Formula; Symmetry; Theory; Result; measured
paraelectric SbSI; Pnma; optB88-vdW; bulk modulus B 20 GPa; -
hcp Ru; P63/mmc; LDA; average volume per atom 13.1 Å³/atom; volume = 13.57 Å³/atom (diffraction)
monoclinic O4WZn; P2/c; HSEsol; high-frequency dielectric constant 4.55; -
tetragonal O4TbV; I41/amd; PBE0; "C33 331 GPa; C44 49.7 GPa; C66 17.7 GPa"; C66 = 13.1 GPa